At the HSE06 hybrid DFT level, Mg7NiTa16O48 in Fmmm, no. 69 (remark: the magnetic order is undecided) shows a net magnetic moment μ of 0.03 μB per atom.
At the the study of a defect in DD-RSH-CAM (with r2SCAN's lattice and size correction) level, interstitial Zr in Ruddlesden-Popper Ba2ZrO4 in I4/mmm shows a deepest defect level from the nearest band edge (DD-RSH-CAM) of 1.18 eV.
According to r2SCAN+rVV10, TaAl15Sb12As4 in R3m, no. 160 has a net magnetic moment μ of 0.00 μB per atom.
At the r2SCAN meta-GGA level, Cu2MgGeSe4 in I-42m, no. 121 shows a rigidity modulus of 25 GPa and a tensile modulus of 66 GPa.
At the HSE06 hybrid DFT level, Sn3WO6 in C2/c shows a calculated band gap E_g of 1.84 eV.
At the HSE06+D3 level, Hg2CdSeS2 in Cmc2_1, no. 36 shows a net magnetic moment μ of 0.00 μB per atom.
According to HSE06+D3, BiSbSe3 in Pnma, no. 62 has a calculated band gap E_g of 1.18 eV.
According to r2SCAN meta-GGA, MnSn2 in I4/mcm has a formation enthalpy of 0.01 eV per atom. As measured, it has a formation enthalpy of -27.4 kJ/mol (tetragonal, 298 K).
According to r2SCAN meta-GGA, a single phosphorus impurity atom in Ti3VC4 in Cmmm, no. 65 has an enthalpy of solution of P substituting for C of 1.12 eV, a solution energy of P on the C site at saturation of 1.84 eV and a relaxation volume of P on the C site of 10.3 Å3.
According to r2SCAN meta-GGA, La2Y2O in P4/mmm, no. 123 has a net magnetic moment μ of 0.17 μB per atom.
At the HSE06 hybrid DFT level, Ag2CdSiSe4 in Pmn2_1, no. 31 shows a calculated band gap E_g of 1.46 eV.
According to r2SCAN meta-GGA, fcc Fe in Fm-3m has a volume of 12.1 Å³/atom. Measurements on it find a volume of 11.58 Å³/atom (diffraction).